DFT results

Q: What does r²SCAN give for Bi1 Nb1 O6 Rb2 (space group #38)?
A: The shear modulus is 75 GPa and the Young's modulus is 180 GPa.

Task: estimate the r2SCAN+rVV10 result for a neutral vacant Se site in Al1 As2 Ca3 Li1 Se2 (space group #10).
Answer: change in net spin moment caused by a single vacancy 0.00 Bohr magnetons

Task: estimate the r²SCAN result for NbO2 (space group Pna21).
Answer: total magnetic moment per atom 0.00 μB per atom

Q: What does r²SCAN give for the B1 Mg3 Pt5 (111) surface (space group #26)?
A: The specific surface energy is 1.66 J m-2.

Q: What does the study of a defect (r2SCAN, along one configuration coordinate) give for P on S's site in RbGaSi2S6 (space group P1)?
A: The Huang-Rhys factor of the defect is 10.8.

Q: What does r²SCAN give for C15 TiFe2 (space group Fd-3m)?
A: The atomic volume is 13.2 Å^3/atom.
In experiments on TiFe2 (P63/mmc), the volume is 13.00 Å³/atom (diffraction).

Q: What does r2SCAN+rVV10 give for Cs2Rb3Na2Ag8V5O20 (space group C2)?
A: The electron band mass is 1.39 m₀.

Task: estimate the r²SCAN result for BaTa7Ru4 (space group P4/nmm).
Answer: calculated bandgap energy 0.00 eV

Q: What does r2SCAN+D4 give for Sb4 Si1 Te7 (space group #164)?
A: The shear modulus is 22 GPa and the Young's modulus is 52 GPa.

Q: What does r²SCAN give for Al2 C2 Cr1 (space group #5)?
A: The atomic volume is 11.5 Å^3/atom.

Task: estimate the r²SCAN result for the La2 Mo3 O12 (001) surface (space group #113).
Answer: specific surface energy 0.50 J m-2

Task: estimate the an estimate of Ce³⁺'s light (PBEsol ΔSCF and a learned potential's force constants, scaled to measurement) result for Ba2 Ca3 Cs2 H8 S2 (space group #139).
Answer: predicted energy of the 5d–4f luminescence of Ce³⁺ 1.43 eV

Q: What does B3LYP give for C27 Ca27 Pd1 Se8 (space group #187)?
A: The atomic volume is 19.5 Å^3/atom.

Task: estimate the r²SCAN result for Hf1 Li2 O3 (space group #12).
Answer: shear modulus 55 GPa and Young's modulus 139 GPa

Task: estimate the r²SCAN result for the Ba4 Ge19 Zn4 (101) surface (space group #121).
Answer: specific surface energy 0.72 J m-2

Q: What does band alignment in G0W0 (on r2SCAN's bands) give for the F1 Ga1 O1 (100) surface (space group #59) (atoms: as cut)?
A: The quasiparticle ionisation energy (IE) from G_0W_0 is 7.71 eV and the E_vac − E_CBM (G_0W_0) is 1.53 eV.

Q: What does r2SCAN+U give for Fe5 Mg1 O24 V6 (space group #1) (remark: the magnetic order is undecided)?
A: The total magnetic moment per atom is 0.00 μB per atom.

Q: What does r²SCAN give for B2 O5 Ti1 (space group #14)?
A: The E_form is -2.75 eV atom⁻¹.

Q: What does r²SCAN give for Al1 C3 Re2 Ti2 (space group #194)?
A: The E_form is -0.52 eV atom⁻¹.

Q: What does RPBE give for the Ga1 Mo3 Si5 (001) surface (space group #107)?
A: The adsorption energy of intact CO (RPBE) is -0.36 eV.

Task: estimate the r²SCAN result for Zr12Al3N4 (space group Pmm2).
Answer: E_form -1.01 eV atom⁻¹

Q: What does r²SCAN give for Pt2GaSi3 (space group R3m)?
A: The E_form is -0.52 eV atom⁻¹.

Task: estimate the r²SCAN result for Co3 Fe4 Pt1 (space group #166).
Answer: bulk modulus B0 195 GPa

Task: estimate the BEEF-vdW against the same mixture relaxed again result for N40 Nb1 Zn19 Zr19 (space group #8) (compare: mixture).
Answer: formation energy from competing phases (BEEF-vdW) 36 meV atom⁻¹